First-principles data

According to PBE, Cd2SSe (space group P3m1) (+0.75% uniaxial strain along [0001]) has a volume per atom of 28 Å3/atom.

According to rev-vdW-DF2, AlB4N3As2 (space group Cm, #8) (external pressure of 2 GPa) has a volume per atom of 12 Å3/atom.

At the PBE+D2 level, Sc2Ge2Te5 (space group P-3m1, #164) shows a volume per atom of 28 Å3/atom.

At the PET-OMat-S (machine-learned potential) level, AuCuBr2 (space group P3m1) shows a volume per atom of 26 Å3/atom.

At the PBE+D3(BJ) level, chalcopyrite CuTlSe2 shows a volume per atom of 26 Å3/atom. Experimentally, it has a volume of 24.81 Å³/atom (diffraction).

According to PBEsol, RuNiSi4 (space group R-3m, #166) (external pressure of 7.5 GPa) has a volume per atom of 13 Å3/atom.

According to PET-MAD-S 1.6 (machine-learned potential), ZrNb2N3 (space group P-3m1) (at 6 GPa) has a volume per atom of 11 Å3/atom.

According to SevenNet-l3i5 (machine-learned potential), MgCu2-type ScAl2 has a volume per atom of 18 Å3/atom.

At the rigid-ion Morse (force field) level, ordered Ba0.5Sr0.5TiO3 (space group Cm, #8) ((010) biaxial strain, ε = +0.8%) (remark: doubtful) shows a volume per atom of 13 Å3/atom.

According to PBE+D3(BJ), ordered Ta0.75Nb0.25S2 (space group Pmm2, #25) ((010) biaxial strain, ε = -0.5%) has a volume per atom of 18 Å3/atom.

At the MACE-MPA-0 (machine-learned potential) level, PdPtTe2 (space group P-3m1, #164) shows a volume per atom of 23 Å3/atom.

At the PET-MAD-S 1.6+D3(BJ) (machine-learned potential) level, Mg6SeSTe4 (space group C222) shows a volume per atom of 30 Å3/atom.

According to PW91, TiO2 (space group P3221) has a volume per atom of 19 Å3/atom. Experimentally, TiO2 (P42/mnm) has a volume of 10.40 Å³/atom (diffraction).

At the PET-OMat-S (machine-learned potential) level, In2AlAs3 (space group I-4m2, #119) ((110) biaxial strain, ε = -3.6%) shows a volume per atom of 26 Å3/atom.

According to PBE+U, MnSe2O5 (space group C2/c, #15) has a volume per atom of 15 Å3/atom. Experimentally, MnSe2O5 (Pbcn) has a volume of 14.21 Å³/atom (diffraction).

According to LDA, PbVCSn (space group Pmm2, #25) has a volume per atom of 21 Å3/atom.

According to optB88-vdW, CoPd3Ge2Si2 (space group Pm, #6) (external pressure of 9 GPa) has a volume per atom of 14 Å3/atom.

According to rev-vdW-DF2, ordered Ta0.5Nb0.5N (space group Imm2, #44) ((001) biaxial strain, ε = +3%) has a volume per atom of 11 Å3/atom.

According to PET-OMAD-S (machine-learned potential), ZnAl2Se4 (zinc aluminum selenide) (space group Aem2, #39) has a volume per atom of 24 Å3/atom. In experiments on ZnAl2Se4 (I-4), the volume is 23.58 Å³/atom (diffraction).

According to optB88-vdW, TaMo3S8 (space group P-6m2, #187) has a volume per atom of 19 Å3/atom.

At the PBEsol level, YTiAl2O6 (space group R3, #146) shows a volume per atom of 10 Å3/atom.

According to PBE, TiNb3Al2C2 (space group P-3m1, #164) ((0001) biaxial strain, ε = +1%) has a volume per atom of 15 Å3/atom.

According to PBE, Bi4Sn (space group I4/mmm, #139) has a volume per atom of 31 Å3/atom.

At the rev-vdW-DF2 level, Cu2SeBr2 (space group Pmmm, #47) shows a volume per atom of 26 Å3/atom.